Simulation summary

Y3MgNi2Rh3 (space group I4mm) by r²SCAN → calculated E_gap 0.0 eV
β-tridymite silica by DD-r²SCANH → calculated E_gap 10.4 eV; vs experiment: SiO2 (α-quartz, P3121): band gap = 8.9 eV
Cd1 Ge1 In3 N5 (space group C222_1) by DD-r²SCANH with spin-orbit coupling → calculated E_gap 0.9 eV
TiVO3 (space group R-3) by HSE06 → calculated E_gap 1.4 eV
C5 Ge1 Si4 (space group Cmc2_1) by HSE06 → calculated E_gap 3.2 eV
SrCdAsF (space group P4/nmm) by G0W0 with spin-orbit coupling → calculated E_gap 1.9 eV
barium orthotitanate (space group I4/mmm) by HSE06 → calculated E_gap 3.3 eV
tellurium trioxide (space group R32) by HSE06 → calculated E_gap 2.4 eV; vs experiment: TeO3 (VF3-type rhombohedral (phase I, beta-TeO3), R-3c): band gap = 3.25 eV (powder)
Ba2 O6 Sn1 Ti1 (space group Amm2) by HSE06 → calculated E_gap 3.8 eV
Cs1 N2 Pa1 (space group I-42d) by r²SCAN → calculated E_gap 0.5 eV
Cu1 Na3 O12 Ta4 (space group R3) by r²SCAN → calculated E_gap 1.1 eV
Hf2 O3 Zr1 (space group P-62m) by HSE06 → calculated E_gap 0.3 eV
Ba1 O6 Pb1 Sr1 Ti1 (space group I-4) by HSE06 → calculated E_gap 3.1 eV
BeGeN2 (space group P41212) by r²SCAN → calculated E_gap 4.0 eV; vs experiment: BeGeN2 (Pmc21): band gap = 4.9 eV (powder, diffuse reflectance)
Er4 Ga6 Ir7 (space group Im-3m) by r²SCAN (remark: 4f levels left out) → calculated E_gap 0.0 eV
RaLaFe2O5 (space group Pmma) by r²SCAN+U → calculated E_gap 1.4 eV
Cd3 Ge1 O5 (space group P4/nmm) by HSE06 → calculated E_gap 1.9 eV
Al1 N11 Na4 O1 Si7 (space group P3_1) by HSE06 → calculated E_gap 5.4 eV
Mg2 O10 Si2 Zn3 (space group C222_1) by TASK → calculated E_gap 3.9 eV
Cr7 S6 Se3 Zn2 (space group P-31m) by r²SCAN+U → calculated E_gap 0.0 eV
O12 Te3 W1 (space group R-3) by r²SCAN+rVV10 → calculated E_gap 2.4 eV
ScB3 (space group Pmma) by r²SCAN → calculated E_gap 0.0 eV
V3CAs (space group Cmcm) by r²SCAN → calculated E_gap 0.0 eV
Al6 Hf1 Ni6 Ta5 (space group Cm) by r²SCAN → calculated E_gap 0.0 eV